First-principles data

formula; space group; case; method; average volume per atom [Å³ per atom]; measured
Li₂Ba₃C₆S₄; R-3m; -; r²SCAN+rVV10; 19.9; -
Na₂CuBe₃P₃; P6₃mc; -; DFT (PBEsol); 15.7; -
CaSn₂Cl₆; P3; -; optB86b-vdW; 26.4; -
TlCuMgSe₂; Cccm; -; DFT (PBEsol); 22.8; -
LiAg₂PS₄; I-42m; -; DFT (r2SCAN); 21.3; -
WMo₂S₄; C2/m; -; r²SCAN+rVV10; 15.8; -
U₇Si₂P; Cm; -; DFT (r2SCAN); 20.5; -
MnVOF₃; Amm2; -; r²SCAN+rVV10; 11.8; -
RbK₂SmV₂O₈; P-3m1; -; r²SCAN+rVV10; 16.8; -
Rb₂Se; P6₃mc; -; DFT (PBE); 43.8; Rb2Se (Fm-3m): volume 42.97 Å³/atom (diffraction)
NaBaPtH₃; P6₃/mmc; -; hybrid DFT (HSE06); 16.3; -
EuHfO₃; I4/mcm; -; DFT (r2SCAN); 13.6; -
Ca₃Zn₄Si₂; Cm; no spin; DFT (r2SCAN); 20.0; -
Ba₄Fe₂Te₄Br₅; I4/m; -; r²SCAN+rVV10; 34.6; -
Ga₇Sb₅Te₃; R3m; -; DFT (r2SCAN); 29.9; -
Sc₇Os₂Te₂; Imm2; -; DFT (r2SCAN); 22.1; -
SrCo12B6; R-3m; -; DFT (r2SCAN); 10.0; -
As₂Se₂S; Cmc2₁; -; HSE06+D3; 24.9; -
Ba3Si6O12N2; P-3; -; r²SCAN+rVV10; 13.6; -
TaVMo₂C₄; P-3m1; -; DFT (r2SCAN); 10.2; -
AgTe₃; P2₁/c; -; DFT (r2SCAN); 32.0; AgTe3 (R3m): volume 28.44 Å³/atom (diffraction)
LaMn₂Ge₂; I4/mmm; -; DFT (PBEsol); 17.5; -
tetragonal Ag₂HgI₄; -; -; r²SCAN+D4; 37.0; volume 36.01 Å³/atom (diffraction)
CsRbO; F-43m; -; DFT (r2SCAN); 33.6; -
BaS₂O₇; P2₁/m; -; DFT (PBE); 19.5; -
ScIr2In; Fm-3m; -; DFT (r2SCAN); 16.5; -
CsNbB₂O₆; Pmn2₁; -; DFT (PBE); 15.4; volume 14.58 Å³/atom (diffraction)
KAlTe2; I-42d; -; hybrid DFT (HSE06); 36.8; -
NiFeO₂(OH)₂; P1; -; r²SCAN+rVV10; 7.7; -
PbGeO₄; Cmmm; -; DFT (r2SCAN); 11.6; -
MnNb₂O₆; Pbcn; -; r²SCAN+U; 11.8; volume 11.73 Å³/atom (diffraction)
GeSiH6Br2; Pc; -; r²SCAN+D4; 17.4; -